{"formula": "YTaO4", "sg": "P-4m2", "xc": "CHGNet 0.3.0 (machine-learned potential)", "average volume per atom [Å^3/atom]": 11.7, "observed": "YTaO4 (P2/c): volume = 12.22 Å³/atom (diffraction)"}
{"formula": "rhombohedral Ga₃Al₂P₅ (gallium aluminum phosphide)", "sg": "R3m", "xc": "PBE+D4", "me* [m₀]": 0.37}
{"formula": "antiperovskite MgCCo3", "sg": "Pm-3m", "case": "spins alternating (111) planes", "xc": "LDA", "average DOS within approximately ±0.4 eV of the Fermi level [states/eV per atom]": 0.985, "highest spin moment of any atom [Bohr magnetons]": 0.000}
{"formula": "ErAl2", "sg": "Fd-3m", "xc": "PBEsol", "remark": "doubtful", "ΔHf [eV per atom]": -0.51}
{"formula": "tetragonal Ba₂ZrTiO₆ (barium zirconium titanium oxide)", "sg": "P4mm", "case": "P4mm symmetry prior to optimization", "xc": "GW (G0W0@PBE)", "calculated Eg [eV]": 3.92, "observed": "Ba2ZrTiO6 (alloy, Pm-3m): band gap = 3.3 eV (diffuse reflectance)"}
{"formula": "tetragonal SrBaZr₂O₆ (strontium barium zirconium oxide)", "sg": "P4/mmm", "case": "+0.75% uniaxial strain parallel to [100]", "xc": "r2SCAN", "average volume per atom [Å^3/atom]": 14.7}
{"formula": "monoclinic Ge1 N4 Sn2", "sg": "P2₁/m", "case": "+3% strain along [001], no Poisson relaxation", "xc": "PBEsol", "remark": "doubtful: the gap is so narrow that the bands may be inverted", "me* [m₀]": 0.10}
{"formula": "monoclinic Ba₂BiTaO₆", "xc": "CHGNet 0.3.0 (machine-learned potential)", "average volume per atom [Å^3/atom]": 16.3}
{"formula": "rhombohedral CdTi₂SnO₆ (cadmium titanium tin oxide)", "sg": "R3", "xc": "mBJ", "calculated Eg [eV]": 1.87}
{"formula": "LiPd", "sg": "P-6m2", "xc": "PBEsol", "elastic stiffness c13 [GPa]": 39.76, "elastic stiffness c33 [GPa]": 138.1, "elastic stiffness c44 [GPa]": 23.40, "ν (Hill average)": 0.317, "polycrystalline P-wave velocity [km/s]": 4.550, "S-wave velocity of the polycrystalline material [km/s]": 2.356}
{"formula": "GeSiO4", "sg": "P321", "xc": "r2SCAN", "remark": "doubtful: it includes the strain energy of another functional's geometry", "ΔHf [eV per atom]": -2.38}
{"formula": "Ba2TaHfO6", "sg": "P4/mmm", "xc": "MACE-MPA-0 (machine-learned potential)", "elastic stiffness c44 [GPa]": 67.88, "ν (Hill average)": 0.281, "polycrystalline P-wave velocity [km/s]": 5.608, "S-wave velocity of the polycrystalline material [km/s]": 3.096, "elastic Debye temperature θD [K]": 420.8}